| Compound | Symmetry | Case | Theory | Result | expt. |
|---|---|---|---|---|---|
| BaNb₂O₆ (barium niobium oxide) | No. 20 | (001) surface, half a plane of O termination above O | r2SCAN | direction-averaged surface stress (tensile positive) -1.1 N/m | - |
| SnNiTeO₆(0001) | No. 163 | half a plane of Sn termination above 3 O, from the bulk band edges | HSE06 | IP 7.97 eV | - |
| Al₄CO₄ | No. 36 | - | r2SCAN | atomic volume 12.4 Å3/atom | volume = 12.46 Å³/atom (diffraction) |
| NiAs-type CoSb | - | neutral Co vacancy defect, cobalt chemical potential at its upper limit | r2SCAN | E_form 0.16 eV | - |